Computed values

We ran PBEsol+D3 on Cd2PbS3 (I-4m2) and found that its electron effective mass is 0.28 electron masses.

When zinc blende GaP (F-43m) is calculated with PBEsol (remark: without LO-TO splitting), the highest zone-center phonon is 355 cm⁻¹. Measurements on it find a highest zone-centre phonon of 365 cm⁻¹ (zincblende, quoted experimental phonon frequency).

When NbSiC2 (P-4m2) is calculated with PET-OMAD-S (machine-learned potential), the formation energy is 0.07 eV per atom.

We ran PET-MAD-S 1.6 (machine-learned potential) on rutile SnO2 (ε = +1% along [001], all other strain components zero) (remark: without LO-TO splitting) and found that its highest zone-center phonon is 749 cm⁻¹. Experimentally, unstrained SnO2 (rutile, P42/mnm) has a highest zone-centre phonon of 776 cm⁻¹ (single crystal, B2g, Raman).

We ran GW (G0W0 from PBEsol) on B3 ZnO and found that its calculated band gap is 1.91 eV. In the lab, ZnO (F-43m) shows a band gap of 3.27 eV (zinc blende).

When In2AlSbAs2 (I-4m2) is calculated with PBE, the volume is 29.4 Å³ per atom.

When Y2ZnCu (Fm-3m) is calculated with PBE (remark: doubtful), the density of states within about 0.4 eV of the Fermi level is 0.864 states/eV per atom.

When zinc blende SiC ([110] axis strained uniaxially by -1%) is calculated with PBEsol, the Poisson's ratio (Hill average) is 0.176, the longitudinal speed of sound in a polycrystal is 12.15 km/s, the transverse speed of sound in a polycrystal is 7.621 km/s and the elastic Debye temperature is 1150 K. Measurements on unstrained SiC (3C, F-43m) find a Debye temperature of 1200 K (300 K). Measurements on unstrained SiC (cubic, F-43m) find a longitudinal speed of sound of 11.2 km/s. Measurements on unstrained SiC (phase not stated) find a transverse speed of sound of 7.27 km/s (approximate). Measurements on unstrained SiC (β, F-43m) find a Poisson's ratio of 0.19.

When delafossite ScCuO2 (R-3m) is calculated with HSE03, the calculated smallest direct gap is 3.417 eV. In the lab, it shows an optical gap of 3.88 eV (3-layer polytype, powder, UV-vis absorption spectra).

When rock salt BaS (Fm-3m) ((111) biaxial strain, ε = -0.75%) is calculated with PBEsol, the energy relative to the unstrained cell is 0.977 meV/atom and the mean in-plane stress, positive in tension is -0.554 GPa.

We ran PBEsol on fluorite-type BaF2 ([110] axis strained uniaxially by -1.5%) and found that its electron effective mass is 0.48 electron masses.

When Zn2STe (R3m) is calculated with PBE+U, the hole mass (harmonic mean over directions) is 0.236 m_e.